r2SCAN+rVV10 run on ThB12 (#225), external pressure of 10 GPa finished: volume = 8.1 Å³/atom
GFN1-xTB (tight binding) run on alpha-Si3N4, (0001)-plane biaxial strain: -3%, cell clamped out of plane finished: calculated smallest direct gap = 5.279 eV; vs measured: unstrained Si3N4 (P31c): optical gap = 5.6 eV (powder, diffuse reflectance edge)
PBE run on PbSi4Ge5 (#119), biaxial ε∥ = -2%, (001) plane finished: calculated band gap = 0.00 eV
PBEsol run on InAlO3, two-dimensional structure, lattice fixed to that of GaAlO3 finished: hole mass (harmonic mean over directions) = 6.227 m_e
PBE+D3(BJ) run on SnSSe (C2/m), +2% uniaxial strain along [010], other dimensions held finished: energy relative to the unstrained cell = 2.949 meV/atom, uniaxial stress, positive in tension = 2.100 GPa
PBEsol run on Ga2SbBi (#160), lattice fixed to that of Al2SbBi finished: mean distance to the nearest neighbour = 2.684 Å, mean distance from the Ga site to its 4 nearest neighbours = 2.707 Å
PET-OMAD-S (machine-learned potential) run on HfTiN (Pmn21) (remark: without LO-TO splitting) finished: top optical phonon = 565 cm-1
PBE+D4 run on SrZnO2 (Pnma) (remark: doubtful: it includes the strain energy of another functional's geometry) finished: energy of formation = -2.17 eV/atom
PET-OMat-S (machine-learned potential) run on ordered Hf0.25Zr0.75O2 (#25), biaxial ε∥ = +1%, (010) plane finished: lowest optical phonon at the zone centre (negative if imaginary) = 30.38 cm⁻¹
MACE-MPA-0 (machine-learned potential) run on FeCo7 (#69), biaxial ε∥ = -1%, (010) plane finished: energy relative to the unstrained cell = 1.376 meV/atom, mean in-plane stress, positive in tension = -2.111 GPa
r2SCAN+D4 run on γ-Ag3SI finished: hole mass (harmonic mean over directions) = 1.130 m_e, shear modulus (Hill average) = 11.88 GPa, Young's modulus (Hill average) = 33.09 GPa, elastic constant C11 = 74.93 GPa, elastic constant C12 = 48.37 GPa
PW91 run on TiSnS4, sheet, -2.4% biaxial strain in its plane finished: density of states within about 0.2 eV of the Fermi level = 0.171 states/eV per atom, energy relative to the unstrained cell = 12.02 meV/atom, mean in-plane stress, positive in tension = -2.216 N/m
MACE-MPA-0 (machine-learned potential) run on ordered BaZr0.5Ti0.5O3 (#25), external pressure of 3 GPa finished: volume = 14.2 Å³/atom
SevenNet-0+D3(BJ) (machine-learned potential) run on Sc2ZrGeO7 (Cmc21) finished: energy of formation = -2.88 eV/atom
PBE run on ordered In0.5Ga0.5S, two-dimensional structure, -2% in-plane biaxial strain finished: calculated band gap = 2.19 eV
r2SCAN+rVV10 run on 1:2 ordered perovskite Ba3MgNb2O9, under uniaxial strain of -1.2% in the [0001] direction finished: mean electron mass = 0.77 m_e
PBE run on Ru5GeSi2 (#10), biaxial ε∥ = -3%, (100) plane (remark: doubtful: the average over energy may be far from the value at the Fermi level itself, and can even change the other way) finished: density of states within about 0.4 eV of the Fermi level = 0.729 states/eV per atom
r²SCAN run on WS2, two-dimensional structure, lattice fixed to that of WSe2 finished: lowest optical phonon at the zone centre (negative if imaginary) = 277.2 cm⁻¹
MACE-MPA-0 (machine-learned potential) run on AsP4TaO10 (#7) finished: energy of formation = -1.84 eV/atom
PET-OMat-S (machine-learned potential) run on Sn2GeSi (Pmm2) finished: volume = 28.8 Å³/atom
HSE06 run on ordered AlTe0.5Se0.5, two-dimensional structure, lattice fixed to that of Ga2TeSe (remark: doubtful) finished: ionization energy = 5.92 eV
PBE run on Li3Ag3Sn2 (#25), biaxial ε∥ = +1%, (001) plane finished: density of states within about 0.2 eV of the Fermi level = 0.265 states/eV per atom, energy relative to the unstrained cell = 0.945 meV/atom, mean in-plane stress, positive in tension = 0.849 GPa
revPBE run on CrV3O6 (#146) (remark: doubtful: it includes the strain energy of another functional's geometry) finished: energy of formation = -1.94 eV/atom
PBE run on ZrSi3C4 (#156) finished: volume = 11.9 Å³/atom
MACE-MPA-0 (machine-learned potential) run on CoFeB (Ima2), -1.6% biaxial strain in the (001) plane finished: energy relative to the unstrained cell = 7.100 meV/atom, mean in-plane stress, positive in tension = -8.317 GPa
PBEsol run on orthorhombic tridymite (SiO2) (#20), under uniaxial strain of +4.5% in the [010] direction (remark: without LO-TO splitting) finished: top optical phonon = 1234 cm-1; vs measured: unstrained SiO2 (P42/mnm): highest zone-centre phonon = 966.2 cm⁻¹ (Raman)
SevenNet-l3i5 (machine-learned potential) run on PrScAgZn (#99) (remark: doubtful: it relaxed to a cell whose proportions differ from the given one's by over 8%) finished: volume = 22.8 Å³/atom
PBE run on Ti3VO8 (P-4m2), +1.5% uniaxial strain along [001] finished: mean transverse strain = -0.430 %
PBE run on In3P2As (#156) finished: bulk modulus = 55 GPa
GW (G₀W₀@PBE) run on rock-salt SrS (Fm-3m), at 4.5 GPa finished: calculated band gap = 3.89 eV; vs measured: SrS (rock salt, Fm-3m) at ambient pressure: band gap = 4.3 eV (indirect)
PBEsol run on ScCoTe (P4/nmm) finished: volume = 19.7 Å³/atom
PET-MAD-S 1.6 (machine-learned potential) run on InAl2BSb4 (R3m) finished: bulk modulus = 53 GPa